Computed values

At the ωB97X level, Ag2SiS3 in P21/c (+2% [010] uniaxial strain) shows a calculated smallest direct gap of 7.453 eV.
When unstrained Ag3CuS2 (room-temperature tetragonal, I41/amd) is measured, the band gap is 1.05 eV (powder, 300 K, diffuse reflectance). According to DD-r²SCANH, Ag3CuS2 in I41/a ((001) plane strained biaxially by -0.8%) has a calculated smallest direct gap of 1.875 eV and a median optical transition energy of 4.830 eV.
According to GW (G0W0 from PBE), RbCaH3 in Pm-3m ((001) plane strained biaxially by +0.8%) has a calculated smallest direct gap of 5.850 eV.
At the HSE06 level, Hg7O3Cl2 in Pbcm (-2% biaxial strain in the (001) plane) shows a calculated smallest direct gap of 1.959 eV, an E(ε) − E(0) of 3.884 meV/atom and an average in-plane stress (tensile positive) of -1.237 GPa.